Simulation summary

Crystal, Space group, Case, Theory, Result, experiment
trigonal Sn₉W₄Se₄S₁₉, P3, start: HSE06, G₀W₀@HSE06, minimum direct G0W0 band gap (HSE06 starting point) 1.48 eV; excess of the smallest direct quasiparticle bandgap over the fundamental one in one-shot GW from HSE06 0.44 eV, -
rhombohedral ZnIn₂₂SnO₃₂, R3m, -, r2SCAN+rVV10, formation energy from the elements -1.71 eV per atom, -
trigonal bismuth oxytelluride, P3̄m1, -, r²SCAN, shear modulus μ 38 GPa; E-modulus 100 GPa, -
trigonal MoBSe, P3̄m1, -, r²SCAN, average volume per atom 14.9 Å³/atom, -
trigonal Sn₂Sb₂Se₅, P3̄m1, -, r²SCAN, formation energy from the elements -0.33 eV per atom, "Sn2Sb2Se5 (phase not stated): formation enthalpy -338.6 kJ/mol, or -0.3899 eV/atom (298 K, EMF)"
Cd2GaF7, Pnma, carriers: electrons, HSE06, smallest principal electron effective mass (HSE06) 0.45 m0; effective mass m* of electrons along the axis of largest mass from the HSE06 hybrid functional 0.46 m0; assured electron density-of-states effective mass (HSE06) 0.45 m0; HSE06 conduction-band complexity factor 1; assured electron complexity factor (HSE06) 1; HSE06 minimum direct CB1–CB2 splitting near the CBM 1.86 eV, -
CaGeTe2, R-3m, -, r2SCAN+rVV10, formation energy from the elements -0.90 eV per atom, -
orthorhombic LaScO3, Pnma, -, r²SCAN, computed lowest direct bandgap 4.50 eV, band gap 6.0 eV (onset of optical conductivity)